Calculated properties

filled skutterudite CeRu4Sb12 was studied in PBEsol, where its isotropic modulus of rigidity equals 60.8 GPa, its Young's modulus of a randomly oriented polycrystal equals 153 GPa, its effective isotropic Poisson ratio equals 0.262, its single-crystal elastic constant C11 equals 219 GPa, its single-crystal elastic constant C12 equals 51.5 GPa and its single-crystal elastic constant C13 equals 51.5 GPa. In experiments on it, the C11 is 155 GPa (filled skutterudite, single crystal, 4.2 K, ultrasonic phase comparison).

Na2SiO3 [#36] was studied in SCAN, where its enthalpy of formation equals -2.6 eV per atom. In experiments on it, the formation enthalpy is -1554.9 kJ/mol, or -2.6859 eV/atom (298 K).

Within HSE06, BaAg2SnS4 [#23] (r²SCAN-relaxed geometry) is found to have a calculated energy band gap of 1.4 eV. In experiments on it, the band gap is 1.77 eV (powder, UV-Vis-NIR diffuse reflectance).

galena (PbS) [Fm-3m] was studied in vdW-DF3-opt2, where its a equals 5.954 Å. Experiment gives PbS (Fm-3m) a = 5.936 Å (halite, 298 K).

K2Mg(CO3)2 [#166] was studied in B3LYP, Reuss's bound, as under hydrostatic pressure, where its bulk elastic modulus equals 45 GPa. When it is measured, the bulk modulus is 57 GPa (single crystal, synchrotron single-crystal XRD in a diamond-anvil cell).

TiCoSn [#216] was studied in HSE06+D3, where its a equals 5.862 Å. In experiments on it, a = 5.997 Å (C1_b half-Heusler, 298 K).

Within vdW-DF-cx, gamma-TiAl is found to have a spin moment at the Ti site of 0.00 Bohr magnetons.

Within HSE06, calciotantite (CaTa4O11) (r²SCAN-relaxed geometry) is found to have a calculated energy band gap of 5.2 eV. In experiments on it, the band gap is 4.4 eV (powder).

Within HSEsol, TiRh [#123] is found to have a spin moment at the Ti site of 0.43 Bohr magnetons.

Within r2SCANh, chalcopyrite CuAlTe2 (at the r2SCAN+rVV10 geometry) is found to have a calculated energy band gap of 2.3 eV. In the lab, CuAlTe2 (I-42d) shows a band gap of 2.06 eV.

Bi2CdS4 [#12] (at the r2SCAN+rVV10 geometry) was studied in G0W0@r2SCAN, where its calculated energy band gap equals 2.0 eV.

Gd2CuO4 [I4/mmm] was studied in r2SCAN+D4, where its calculated energy band gap equals 0.3 eV. In experiments on it, the optical gap is 1.36 eV.

Within revPBE, CeAl2 [Fd-3m] is found to have a spin moment at the Ce site of 0.78 Bohr magnetons. In the lab, CeAl2 (Fd-3m) shows an ordered moment of 0.53 μB (for Ce).

Within AM05, Ga4SnSe7 [#7] is found to have an a of 7.620 Å, a cell parameter along the b axis of 6.742 Å, a unit-cell parameter c of 13.150 Å and a lattice angle β of 106.34 degrees. Measurements on it find a = 7.577, b = 6.666, c = 13.023 Å (293 K, X-ray diffraction, on the paper's own axes).

Within r²SCAN, hedenbergite (CaFeSi2O6) is found to have an enthalpy of formation of -2.8 eV per atom. Experiment gives it a formation enthalpy of -2839.9 kJ/mol (hedenbergite, 298 K).

K2PdSe10 [#55] was studied in AM05, where its a equals 8.461 Å, its cell parameter along the b axis equals 16.605 Å and its unit-cell parameter c equals 11.264 Å.

Pd2In3 [#164] was studied in BEEF-vdW, where its a equals 4.647 Å and its unit-cell parameter c equals 5.688 Å. Measurements on Pd2In3 (P-3m1) find a = 4.535, c = 5.512 Å (D5_13).

ilmenite MgTiO3 was studied in optB88-vdW, where its bulk elastic modulus equals 169 GPa. Experiment gives MgTiO3 (R-3) a bulk modulus of 161 GPa (single crystal, high-pressure single-crystal X-ray diffraction).

spinel CdCr2O4 [Fd-3m] was studied in optB88-vdW, where its enthalpy of formation equals -2.0 eV per atom.

anatase TiO2 [I41/amd] was studied in PBE, where its enthalpy of formation equals -3.0 eV per atom. Measurements on TiO2 (I41/amd) find a formation enthalpy of -939.7 kJ/mol (anatase, 298 K).

Within optB88-vdW, xenotime TmPO4 is found to have an enthalpy of formation of -3.3 eV per atom. When TmPO4 (I41/amd) is measured, the formation enthalpy is -1965 kJ/mol (powder, 298.15 K, oxide-melt solution calorimetry).

CrAs [#62] was studied in r2SCAN+rVV10, where its spin moment at the Cr site equals 2.80 Bohr magnetons and its spin moment at the As site equals 0.00 Bohr magnetons. Measurements on it find an ordered moment of 1.7 μB (for Cr, by neutron diffraction).

BaMgF4 [Cmc21] was studied in revPBE (remark: of the electrons alone, at long wavelengths), where its refractive index n equals 1.49 and its Δn equals 0.0367. Experiment gives it a refractive index of 1.4508 (single crystal, at 532 nm, least principal value, 298 K).

Within r²SCAN, CuMnO2 [#12] is found to have an isotropic modulus of rigidity of 45.0 GPa, a single-crystal elastic constant C12 of 60.2 GPa, a single-crystal elastic constant C33 of 400 GPa, a single-crystal elastic constant C44 of 29.3 GPa and a single-crystal elastic constant C66 of 44.5 GPa.

Mn5Si3-type Y5Si3 was studied in HSE06, where its a equals 8.439 Å and its unit-cell parameter c equals 6.381 Å. Experiment gives it a = 8.403, c = 6.303 Å (Mn5Si3 type).

Within rev-vdW-DF2, UO2 [Fm-3m] is found to have a magnetization M of 0.7 Bohr magnetons per atom.

Within r2SCAN+D4, orthorhombic BaCO3 [#62] is found to have an enthalpy of formation of -2.5 eV per atom. Experiment gives it a formation enthalpy of -1217.5 kJ/mol (orthorhombic, 298 K).

CeRu2Si2 [I4/mmm] was studied in r²SCAN, where its binding energy per atom relative to free atoms equals 6.12 eV per atom.

Within optB86b-vdW, paraguanajuatite (Bi2Se3) is found to have a bulk elastic modulus of 35 GPa. In experiments on Bi2Se3 (R-3m), the bulk modulus is 32.9 GPa (powder, equation-of-state fit).

Within HSEsol, monoclinic Ga2S3 (remark: the highest polar mode's) is found to have a Γ-point TO mode frequency of 415 cm⁻¹. As measured, Ga2S3 (γ, F-43m) has a zone-centre TO phonon of 9.45 THz, or 315 cm⁻¹ (298 K, infrared reflectivity).

Hg7InS6Cl5 [#2] (at the r2SCAN+rVV10 geometry) was studied in HSE06, where its calculated energy band gap equals 2.5 eV. In experiments on Hg7InS6Cl5 (triclinic), the band gap is 2.54 eV.

Ag3VO4 [#15] was studied in BLYP, where its volume per atom equals 17 Å³/atom. When it is measured, the volume is 14.58 Å³/atom (100 K, diffraction).